Compound  Symmetry  Case  Method  Result  expt.
calcite-type BO3V  -  -  hybrid DFT (HSE06)  Λ at κ_cum/κL = 0.5 (HSE06 phonon BTE, 300 K) 45.5 nm; 4ph share of the total scattering rate of heat-carrying phonons at 300 K (HSE06 phonon BTE) 3.2 %; proportion of κ_lat remaining with grain-boundary scattering in 50 nm grains at 300 K (HSE06 hybrid functional) 50.4 %  -
orthorhombic BrO4Y3  Cmcm, #63  -  DFT (r2SCAN)  net magnetic moment μ 0.00 μ_B/atom  -
orthorhombic Cu2RhZr  Pmmn, #59  (011) surface  r2SCAN+rVV10  work function Φ 4.54 eV  -
V12CoGa3  Pmmm  -  DFT (r2SCAN)  net magnetic moment μ 0.00 μ_B/atom  -
trigonal C2Na2Pd  P-3m1, #164  -  hybrid DFT (HSE06)  calculated smallest valence-to-conduction band separation at the same k-point 1.72 eV  smallest direct gap 2.09 eV (powder, diffuse reflectance)
monoclinic Ca2Li4MgN6Si2  C2/m, #12  -  r2SCANh  optical permittivity ε_opt 4.28; lowest optical phonon frequency at Γ 63 cm-1; max. Gamma-point phonon frequency (incl. LO/TO splitting) 946 cm-1  -
tetragonal HgTi  P4/mmm, #123  -  DFT (r2SCAN)  maximum on-site magnetic moment 1.00 Bohr magnetons; saturation magnetic polarisation Js 0.00 T; magnitude of the spin polarization at the Fermi level 0.00 %; FM stabilisation energy against the most favourable competing order -6 meV per magnetic atom  -
InSbTe3  R3m  -  HSEsol  optical permittivity ε_opt 22.34; lowest optical phonon frequency at Γ 35 cm-1; max. Gamma-point phonon frequency (incl. LO/TO splitting) 176 cm-1  -